DFT results

| Crystal | Space group | System | experiment | Functional | Result |
|---|---|---|---|---|---|
| LaAu2Zn3 | P6/mmm | on the lattice of LaRh2Zn3 | - | HSE06 hybrid DFT | density of states within about 0.2 eV of the Fermi level 0.448 states/eV per atom |
| L12 Ni₃Al | - | +2% uniaxial deformation along [001], cell otherwise fixed | unstrained Ni3Al (cubic Cu3Au type (L1_2), Pm-3m): ordered moment = 0.075 μB (for Ni, magnetisation) | DFT (PBEsol) | density of states within about 0.2 eV of the Fermi level 0.908 states/eV per atom; mean Fermi velocity 2.355 10⁵ m/s; spin polarisation near the Fermi level -40.24 %; largest spin moment on one atom 0.259 μB; energy relative to the unstrained cell 3.616 meV/atom; uniaxial stress, positive in tension 5.222 GPa |
| fluorite-type PtIn₂ | - | biaxially strained by -2.4% in the (111) plane | - | DFT-LDA | density of states within about 0.2 eV of the Fermi level 0.366 states/eV per atom; mean Fermi velocity 11.54 10⁵ m/s; energy relative to the unstrained cell 11.14 meV/atom; mean in-plane stress, positive in tension -3.599 GPa |
| orthorhombic ZrPd | Cmcm, No. 63 | - | - | AM05 | density of states within about 0.2 eV of the Fermi level 0.723 states/eV per atom; mean Fermi velocity 2.815 10⁵ m/s |
| NaCl-type GaSb | - | - | - | DFT (PBEsol) | density of states within about 0.2 eV of the Fermi level 0.542 states/eV per atom; mean Fermi velocity 11.74 10⁵ m/s |
| TaRuNiCu | Pmmm | - | - | r2SCAN meta-GGA | density of states within about 0.2 eV of the Fermi level 0.223 states/eV per atom; mean Fermi velocity 3.815 10⁵ m/s |
| La3Ga2 | I4/mmm | - | - | SCAN+rVV10 | density of states within about 0.2 eV of the Fermi level 1.034 states/eV per atom |
| orthorhombic LaPtNi | Imma, No. 74 | - | - | DFT (PBEsol) | density of states within about 0.2 eV of the Fermi level 0.515 states/eV per atom; shear modulus (Hill average) 51.95 GPa; Young's modulus (Hill average) 138.8 GPa; Drude plasma energy (mean over directions) 3.122 eV; resistivity times mean free path, ρλ (mean over directions) 20.37 10⁻¹⁶ Ω m²; Poisson's ratio (Hill average) 0.336 |
| BaIrO2 | Cmcm | - | - | mBEEF | density of states within about 0.2 eV of the Fermi level 0.411 states/eV per atom |
| orthorhombic Ga | Cmcm, No. 63 | - | - | optB88-vdW | density of states within about 0.2 eV of the Fermi level 0.413 states/eV per atom; mean Fermi velocity 12.76 10⁵ m/s |
| monoclinic Al₂BiSbTe₄ | P2/m, No. 10 | - | - | DFT (PBEsol) | density of states within about 0.2 eV of the Fermi level 0.457 states/eV per atom |
| orthorhombic HfMo₂N | Cmmm, No. 65 | - | - | HSE06 hybrid DFT | density of states within about 0.2 eV of the Fermi level 0.533 states/eV per atom; mean Fermi velocity 4.485 10⁵ m/s |
| NiAlGe | F-43m | - | - | optB88-vdW | density of states within about 0.2 eV of the Fermi level 0.354 states/eV per atom; mean Fermi velocity 8.742 10⁵ m/s |
| tetragonal CdZr₂Au₃ | P4/mmm, No. 123 | - | - | r2SCAN-L | density of states within about 0.2 eV of the Fermi level 0.774 states/eV per atom |
| monoclinic CrW₂CN₂ | C2, No. 5 | under 5 GPa | - | PBEsol+SOC | density of states within about 0.2 eV of the Fermi level 0.468 states/eV per atom; largest spin moment on one atom 1.030 μB; largest orbital moment on one atom, in size 0.021 μB |
| orthorhombic CaAg₄P₂ | Cmmm, No. 65 | biaxially strained by +1.6% in the (001) plane | - | r2SCAN meta-GGA | density of states within about 0.2 eV of the Fermi level 0.250 states/eV per atom; energy relative to the unstrained cell 3.630 meV/atom; mean in-plane stress, positive in tension 1.889 GPa |